First-principles data

K2PdBr4 in P4/mmm; PBEsol; D_calc: 3.614 g/cm^3; average nearest-neighbor distance ⟨d_NN⟩: 2.702 Å; a: 7.342 Å; unit-cell parameter c: 4.298 Å; mean nearest-neighbour distance of Br: 2.433 Å; vs lab value: density 3.559 g/cm³, a = 7.409, c = 4.309 Å (X-ray diffraction)
Bi2Sb2STe2Se3 in Cm; PBE+D3(BJ); D_calc: 6.907 g/cm^3; average nearest-neighbor distance ⟨d_NN⟩: 2.878 Å; a: 19.42 Å; b lattice parameter: 4.141 Å; unit-cell parameter c: 7.159 Å; lattice angle β of the conventional cell: 97.89 degrees